Calculations on S2 Sn1 [Pnnm] (on the lattice of PbS2) with DFT-PBEsol yield a lowest zone-center optical phonon frequency (negative if imaginary) of -109.4 1/cm.
Calculations on Cl6 Cs1 Re1 [R-3] with DFT (r2SCAN) yield a net magnetization of 0.25 Bohr magnetons per atom.
Calculations on Au1 Pd1 Sn1 Zr1 [F-43m] (on the lattice of ZrPdCuSn) with WC (remark: doubtful) yield an average Fermi velocity of 6.513 10⁵ m/s.
In experiments on ScNbO4 (monoclinic wolframite-type, P2/c), the band gap is 4.8 eV (powder, UV-vis diffuse reflectance). With DFT (LDA), we obtain for ScNbO4 [Pnc2] a calculated energy gap of 3.30 eV.
With MACE-MPA-0 (machine-learned potential), we obtain for ordered GdAs0.2Sb0.8 [I4/mmm] (remark: without LO-TO splitting) a highest Γ-point phonon frequency of 163 1/cm.
With hybrid DFT (HSE06), we obtain for Sn6S5Se [P-3m1] (remark: without LO-TO splitting) a highest Γ-point phonon frequency of 231 1/cm.
With rVV10, we obtain for Hg2Ag3 [C2/m] (on the lattice of Au2Ag3) a density of states within about 0.2 eV of the Fermi energy of 0.257 states/eV per atom.
With r²SCAN+SOC, we obtain for ordered Hg0.2Zn0.8Se0.4Te0.6 [R3m] (remark: doubtful: it includes the strain energy of another functional's geometry) a formation energy per atom of -0.55 eV per atom.
Calculations on Au5 Nb1 [Cmmm] with DFT-PBEsol yield a lowest zone-center optical phonon frequency (negative if imaginary) of 62.58 1/cm.
With MACE-MPA-0 (machine-learned potential), we obtain for Ir5 Nb1 [Cmmm] a compression modulus of 360 GPa.
Calculations on PdIn [Pm-3m] (+0.75% uniaxial strain along [111]) with hybrid DFT (HSE06) yield a lowest zone-center optical phonon frequency (negative if imaginary) of 131.8 1/cm.
Calculations on BaPd5 [P6/mmm] with PET-OMAD-S (machine-learned potential) (remark: without LO-TO splitting) yield a highest Γ-point phonon frequency of 234 1/cm.